First-principles data

monoclinic B₂CoNi in P2₁/m was studied in PET-OMat-S (machine-learned potential), where its volume equals 7.9 Å³/atom.

zinc-blende cadmium telluride was studied in PET-OMat-S (machine-learned potential), where its volume equals 36.4 Å³/atom. Experimentally, CdTe (F-43m) has a volume of 34.01 Å³/atom (diffraction).

monoclinic AlIn₂N₂P in Cm was studied in SevenNet-0+D3(BJ) (machine-learned potential), where its volume equals 16.9 Å³/atom.

Within r²SCAN, monoclinic Pb₃S₃Se₂Sn₂ in C2/m is found to have a volume of 27.0 Å³/atom.